Calculated properties

Q: What does SevenNet-0 (machine-learned potential) give for YHfPdCu (F-43m)?
A: The formation energy is -0.4 eV per atom.

Task: estimate the rVV10 result for BSe (P-3m1) (remark: without LO-TO splitting).
Answer: highest zone-center phonon 1009 cm⁻¹

Task: estimate the HISS result for KBa2TlI6 (R3).
Answer: calculated band gap 5.0 eV

Task: estimate the AM05 result for Mg2GeO4 (P-3m1).
Answer: hole mass (harmonic mean over directions) 5.069 m_e

When CaAlSiN3 (alloy, Cmc21) is measured, the band gap is 5.0 eV.
Task: estimate the evGW0@r2SCAN result for CaAlSiN3 (P21).
Answer: calculated band gap 5.6 eV

Task: estimate the r2SCAN0 result for Rb4AuCl3 (Cmmm).
Answer: calculated smallest direct gap 4.943 eV

Q: What does AM05 give for CuSn (P21/m)?
A: The density of states within about 0.2 eV of the Fermi level is 0.343 states/eV per atom and the mean Fermi velocity is 10.38 10⁵ m/s.

Q: What does DFT-PBEsol give for SrInB2O6 (R-3)?
A: The density of states within about 0.2 eV of the Fermi level is 0.562 states/eV per atom, the shear modulus (Hill average) is 35.63 GPa, the Young's modulus (Hill average) is 95.32 GPa, the elastic constant C11 is 180.6 GPa, the elastic constant C12 is 83.78 GPa and the elastic constant C13 is 73.26 GPa.

Q: What does DFT-r2SCAN give for ordered Hg0.4Cd0.6S0.8Se0.2 (R3m) (remark: doubtful: the gap is so narrow that the bands may be inverted)?
A: The electron effective mass is 0.06 electron masses.

Experimentally, NbO (Pm-3m) has a volume of 12.44 Å³/atom (diffraction).
Q: What does DFT-HSE06 give for NbO (R-3m)?
A: The volume is 11 Å³ per atom.

Task: estimate the PET-MAD-S 1.6 (machine-learned potential) result for Cd5Cu (P-3m1).
Answer: elastic constant C44 12.84 GPa, Poisson's ratio (Hill average) 0.436, longitudinal speed of sound in a polycrystal 2.630 km/s, transverse speed of sound in a polycrystal 0.885 km/s and elastic Debye temperature 111.1 K

Q: What does vdW-DF2 give for NaPt2S3 (R-3m) (constrained to the NaPt2Se3 lattice)?
A: The calculated smallest direct gap is 0.819 eV.

Task: estimate the DFT-HSE06 result for Ca2AgZn (P4/mmm).
Answer: formation energy -0.2 eV per atom

Q: What does r2SCAN+D3(BJ) give for BeZnI3Br (P1) (remark: doubtful)?
A: The hole mass (harmonic mean over directions) is 1.296 m_e.

Q: What does DFT-HSE06 give for PbHg2MgTe2S2 (C2) (remark: doubtful: it includes the strain energy of another functional's geometry)?
A: The energy of mixing from PbHg2MgTe4 and PbHg2MgS4 in the I-4 structure is 8.981 meV/atom.

Task: estimate the BEEF-vdW result for KAu2P2 (I4/mmm) (constrained to the KRh2P2 lattice).
Answer: density of states within about 0.2 eV of the Fermi level 0.602 states/eV per atom

Measurements on unstrained Pt3Ag (Pm-3m) find a volume of 14.83 Å³/atom (diffraction).
Task: estimate the DFT (LDA) result for L12 Pt3Ag (Pm-3m) (-1.6% uniaxial strain along [001]).
Answer: volume 15 Å³ per atom

Q: What does r2SCAN+rVV10 give for ordered VMo0.75W0.25 (Fmmm)?
A: The calculated band gap is 0.0 eV.

Experimentally, MnRh (tetragonal CuAu (L1_0) type, P4/mmm) has an ordered moment of 2.3 μB (for Mn, 77 K, neutron diffraction).
Q: What does DFT-r2SCAN give for MnRh (Pmma) (remark: doubtful: it relaxed to a cell whose proportions differ from the given one's by over 8%)?
A: The density of states within about 0.4 eV of the Fermi level is 0.867 states/eV per atom, the highest zone-centre vibration of the computed cell is 251.6 cm⁻¹ and the largest spin moment on one atom is 3.931 μB.

Q: What does DFT-PBEsol give for LuVO4 (P2/c)?
A: The lowest optical phonon at the zone centre (negative if imaginary) is 85.30 cm⁻¹, the mean electronic relative permittivity is 6.145 and the long-wavelength refractive index (mean over directions) is 2.479.

Q: What does r2SCAN+SOC give for Li3Lu2ScPt3Sn3 (Imm2) (remark: doubtful: it includes the strain energy of another functional's geometry)?
A: The formation energy is -1.0 eV per atom.

Q: What does r2SCAN+D3(BJ)-ATM give for CsK2BiF6 (R3)?
A: The highest zone-centre vibration of the computed cell is 442.1 cm⁻¹.

Q: What does DFT-PBEsol give for ZnTiN2 (P3m1)?
A: The formation energy is -1.0 eV per atom.

Task: estimate the PET-OMat-S (machine-learned potential) result for D019 WCo3 (remark: without LO-TO splitting).
Answer: highest zone-center phonon 298 cm⁻¹